Simulation summary

We ran r2SCAN on the (201) surface plane of N4 O1 Ti4 (Cm) and found that its γ_surf is 1.26 J m⁻².
When In2 Se5 Tl4 (P2₁/c) is calculated with a learned potential, quasi-harmonic to first order, on a structure that the potential relaxed and DFT didn't, the mean linear thermal expansivity at 300 K calculated with a machine-learned force field (MLFF) is 25.8 ppm/°C, the thermodynamic Grüneisen parameter at 300 K computed with a machine-learned interatomic potential is 1.52 and the thermal pressure coefficient αK_T at 300 K (MLIP) is 2.19 MPa/K.
We ran r²SCAN+U on Cu3FeO6 (Ibca) (remark: the magnetic order is undecided) and found that its net magnetization is 0.10 μB per atom.
We ran r2SCAN on the (120) surface plane of Al1 Ir1 Mn3 (P2₁2₁2₁) and found that its work function φ is 4.07 eV.
We ran r²SCAN+rVV10 on the (0001) surface plane of 2H-NbSe₂ and found that its work function φ is 5.63 eV. In experiments on NbSe2 (P63/mmc), the work function is 5.9 eV.
When RuHg3Sn (R-3m) is calculated with r²SCAN+rVV10, the heat of formation is 0.02 eV atom⁻¹.
We ran PBEsol on Fe1 Hf1 P1 (Pnma) and found that its crystal density is 11.10 g cm⁻³, its energy above the convex hull of competing phases is -137 meV/atom and its Fermi-level density of states is 0.77 per eV per atom.
When Pd21 V4 (I4/m) is calculated with r2SCAN, the max. atomic moment is 1.68 μB, the saturation magnetic polarisation Js is 0.21 T, the magnitude of the spin polarisation P at the Fermi energy is 49 % and the energy by which FM order is favored over the best competing order is 20 meV per magnetic atom.
When Bi4 Te5 (R3m) is calculated with r²SCAN+rVV10, the computed direct gap Eg^dir is 0.50 eV.
When Au1 C4 Rh5 (P3̄m1) is calculated with r2SCAN, the volume is 11.7 Å^3/atom.
When Au1 Ge1 O5 Sc1 (Cm) is calculated with r2SCAN, the crystal density is 6.23 g cm⁻³, the energy above the convex hull of competing phases is 89 meV/atom and the cohesive energy is 5.05 eV atom⁻¹.
We ran r²SCAN+U on Mn1 O4 Pb2 (P4̄2₁c) and found that its max. atomic moment is 2.61 μB, its saturation magnetic polarisation Js is 0.00 T and its energy by which FM order is favored over the best competing order is -1 meV per magnetic atom.
When K4HfTi3Te8 (R-3m) is calculated with r2SCAN (remark: the magnetic order is undecided), the net magnetization is 0.25 μB per atom.
When Mo2 Si1 (I4/mcm) is calculated with r2SCAN, the shear modulus is 129 GPa and the Young's modulus E is 333 GPa.
When Ba4 Ir2 O12 Ti1 (R3̄m) is calculated with r2SCAN, the crystal density is 7.52 g cm⁻³, the energy above the convex hull of competing phases is -5 meV/atom and the cohesive energy is 5.53 eV atom⁻¹.
When P2 Pt3 Sc3 Si1 (P6̄2m) is calculated with r2SCAN, the shear modulus is 70 GPa and the Young's modulus E is 185 GPa.
We ran r²SCAN+rVV10 on CuMg3SbF5 (P21) and found that its heat of formation is -2.88 eV atom⁻¹.
We ran r2SCAN on TaMo4C (P4/nmm) and found that its crystal density is 11.25 g cm⁻³, its energy above the convex hull of competing phases is -12 meV/atom, its cohesive energy is 6.59 eV atom⁻¹ and its Fermi-level density of states is 0.41 per eV per atom.
We ran PBEsol on Al1 C1 Mn2 Y1 (Cmcm) and found that its max. atomic moment is 0.89 μB, its saturation magnetic polarisation Js is 0.00 T, its magnitude of the spin polarisation P at the Fermi energy is 0.00 % and its energy by which FM order is favored over the best competing order is -21 meV per magnetic atom.
We ran PBEsol on Fe4 Ru2 Sb3 Sc2 Zr1 (I4/mmm) and found that its volume is 14.8 Å^3/atom.
When hexagonal NiSe is calculated with r²SCAN+rVV10, the crystal density is 7.19 g cm⁻³ and the cohesive energy is 4.17 eV atom⁻¹. Experiment gives NiSe (P63/mmc) a density of 7.2 g/cm³ (hexagonal, 298 K). Experiment gives NiSe (phase not stated) a cohesive energy of 728 kJ/mol, or 3.77 eV per atom (heats of formation).
When Cs3 Na2 P3 Si1 (Cmce) is calculated with LAK, the net magnetization is 0.00 μB per atom.
When Be2 Ge1 O4 (I4̄2d) is calculated with r2SCAN, the shear modulus is 108 GPa and the Young's modulus E is 270 GPa.
We ran r²SCAN+rVV10 on the (0001) surface plane of Sb2 Se2 Te1 (R3̄m) and found that its E_vac − E_VBM is 5.41 eV.
We ran r2SCAN on the (121) surface plane of O3 Sr1 Zr1 (Pnma) and found that its γ_surf is 1.32 J m⁻².
We ran r²SCAN+U on Co3 Cu1 O4 (P2₁/m) and found that its saturation magnetic polarisation Js is 0.00 T and its energy by which FM order is favored over the best competing order is -60 meV per magnetic atom.
We ran r²SCAN+rVV10 on B1 C1 N1 (Cm) and found that its net magnetization is 0.00 μB per atom.
When As2 Ga1 Tl1 (I4̄2d) is calculated with r²SCAN+rVV10, the crystal density is 6.77 g cm⁻³, the energy above the convex hull of competing phases is 65 meV/atom, the cohesive energy is 3.04 eV atom⁻¹ and the Fermi-level density of states is 0.00 per eV per atom.
We ran HSE06 on K1 S2 Ti1 (R3̄m) and found that its volume is 21.6 Å^3/atom.
We ran HSE06 on CaMo2O4 (I-4m2) and found that its max. atomic moment is 1.45 μB and its saturation magnetic polarisation Js is 0.00 T.
We ran r2SCAN on CaCoNi2 (R-3m) and found that its max. atomic moment is 1.99 μB, its saturation magnetic polarisation Js is 0.52 T, its magnitude of the spin polarisation P at the Fermi energy is 67 % and its energy by which FM order is favored over the best competing order is 23 meV per magnetic atom.
When Na1 Nb1 O6 Sr1 V1 (Fdd2) is calculated with PBEsol, the net magnetization is 0.00 μB per atom.